Sr2Pt3Ga4Sn (P-4m2), neutral Pt vacancy (5-fold site), 30-atom cell | DFT (PBEsol) | average DOS within approximately ±0.4 eV of the Fermi level: 0.456 states/eV per atom
Zr₃Pt₂AuAl₃ (#157), Pd_{Pt}, substitution level 1/6 | r2SCAN+rVV10 | average DOS within approximately ±0.4 eV of the Fermi level: 0.482 states/eV per atom
Co₃Zn (#166) | DFT (PBEsol) | elastic stiffness constant C12: 156.1 GPa | elastic stiffness constant C13: 104.3 GPa | elastic stiffness constant C33: 355.8 GPa | elastic stiffness constant C44: 72.12 GPa | maximum local spin moment: 1.629 μB | isotropic Poisson ratio (VRH): 0.322
BiB₂O₄F (#145), In_{B} (next to 1 F and 3 O), substitution level 1/6 | PBE0 | calculated maximum gap around the Fermi energy: 5.364 eV | calculated electronic gap between occupied and empty levels: 5.364 eV; vs lab value: undoped BiB2O4F (P32): band gap 4.43 eV (powder, 295 K, UV-Vis diffuse reflectance)
MnFe₂Co₂Ni₇ (#123), Al_{Co}, substitution level 1/8 | DFT (PBEsol) | average DOS within approximately ±0.4 eV of the Fermi level: 0.921 states/eV per atom | spin polarisation near the Fermi level: -20.93 % | total spin magnetic moment of the cell: 60.83 μB | maximum local spin moment: 3.129 μB
Nb2RhCo2 (P4/mbm) | SevenNet-0 (machine-learned potential) (remark: without LO-TO splitting) | highest Γ-point phonon frequency: 284 cm⁻¹
Ba₃SrO₃ (#160) | MACE-MPA-0 (machine-learned potential) | vt (polycrystal): 1.613 km s⁻¹ | Debye temperature from elastic wave velocities: 170.2 K
Cu₂PS₄ (#121), Se_{P}, substitution level 1/8 | MS0 (remark: doubtful: it includes the strain energy of another functional's geometry) | ΔE_sub: 2.66 eV